First-principles data

Formula  Space group  Functional  Result  experiment
YMg11Ni  C2/m  r2SCAN meta-GGA  formation energy from the elements -0.04 eV/atom  -
lutetium oxysulfide  P-3m1  HSE06 hybrid DFT  calculated minimum vertical gap between the valence and conduction bands 4.25 eV; calculated energy gap including spin-orbit interaction 4.12 eV  band gap = 4.48 eV (powder, diffuse reflectance), optical gap = 4.48 eV (at an unstated temperature, by diffuse reflectance, on a powder)